| Formula | Space group | Case | Theory | Remark | Result | measured |
|---|---|---|---|---|---|---|
| Pb5Si6 | C2/c | under an applied pressure of 6 GPa | DFT (PBEsol) | - | electronic DOS in a window of about ±0.4 eV centered on the Fermi energy 0.429 states/eV per atom | - |
| AuCu | Pm-3m | - | MS2 | doubtful | average Fermi velocity 10.28 10⁵ m/s | - |
| defect chalcopyrite CdAl2S4 | I-4 | - | HSE06@PBE | - | calculated bandgap 4.01 eV | band gap = 3.82 eV (single crystal, 295 K, transmittance and reflectance) |
| HfTi3O8 | P-4m2 | - | HSE06+D3(BJ)-ATM | - | calculated bandgap 3.91 eV | - |
| SrTiO3 | Amm2 | - | DFT (PBEsol) | - | volume per atom 11.8 Å^3/atom | SrTiO3 (Pm-3m): volume = 11.91 Å³/atom (diffraction) |
| HfWO5 | Pmc21 | - | hybrid DFT (HSE06) | - | calculated bandgap 1.90 eV | - |
| MgZnO2 | P3m1 | under an applied pressure of 1.5 GPa | DFT (PBEsol) | - | lowest zone-center optical phonon frequency (negative if imaginary) 130.4 cm-1; direction-averaged optical dielectric constant 3.787 | - |
| BaTiPCl | R3m | - | DFT (PBE) | doubtful: it includes the strain energy of another functional's geometry | E_f -1.14 eV/atom | - |
| BaMnSb2 | I4/mmm | +0.75% uniaxial strain parallel to [110] | DFT (r2SCAN) | - | net magnetic moment μ 0.00 μB per atom | - |
| Si2GeO6 | C222 | - | rigid-ion Morse (force field) | - | volume per atom 14.9 Å^3/atom | - |
| TaWMo2Si8 | I-4m2 | ε_biax = +2% in the (001) plane | DFT (PBE) | - | out-of-plane strain normal to (001) -0.726 % | - |
| HfNb3N4 | P-6m2 | ε_biax = -1.5% in the (10-10) plane | PET-OMAD-S (machine-learned potential) | - | strain energy 7.948 meV/atom; average in-plane normal stress (+ tensile, − compressive) -8.067 GPa | - |
| FeNi3B2 | Fmm2 | ε_biax = +1.5% in the (100) plane | DFT (PBE) | - | volume per atom 9.0 Å^3/atom | - |
| IrRhCo2 | R-3m | +2.25% [0001]/[1-100] shear strain | DFT (PBEsol) | - | mean nearest-neighbour (NN) spacing 2.544 Å; smallest first-neighbour distance of rhodium 2.540 Å; longest center-to-vertex distance in the Rh coordination polyhedron 2.620 Å | - |
| In3GaSe4 | P3m1 | +2% uniaxial strain parallel to [1-100] | r2SCAN+D3(BJ) | - | calculated minimum vertical band gap 0.582 eV | - |
| Ga5AlSb6 | P3m1 | - | DFT (r2SCAN) | - | volume per atom 29.0 Å^3/atom | - |